DFT results

CoPdNi$_2$ [R3m], +2.4% biaxial strain parallel to (0001) by HSE06 => atomic volume 13.3 A^3/atom
LaNiCuGa [R3m] by PBEsol => electron-phonon resistivity at 300 K 28.6 μΩ·cm
Heusler Fe$_2$GaV by PET-MAD-S 1.6 (machine-learned potential) => lowest zone-center optical phonon frequency (negative if imaginary) 235.5 cm-1
ordered Si$_{0.5}$Ge$_{0.5}$ [P3m1] by GFN1-xTB (tight binding) (remark: without LO-TO splitting) => highest-frequency Γ mode without LO–TO splitting 333 cm-1 [experimental value: Si0.5Ge0.5 (diamond-type random alloy, Fd-3m): highest zone-centre phonon 490 cm⁻¹ (film, 300 K, Raman scattering)]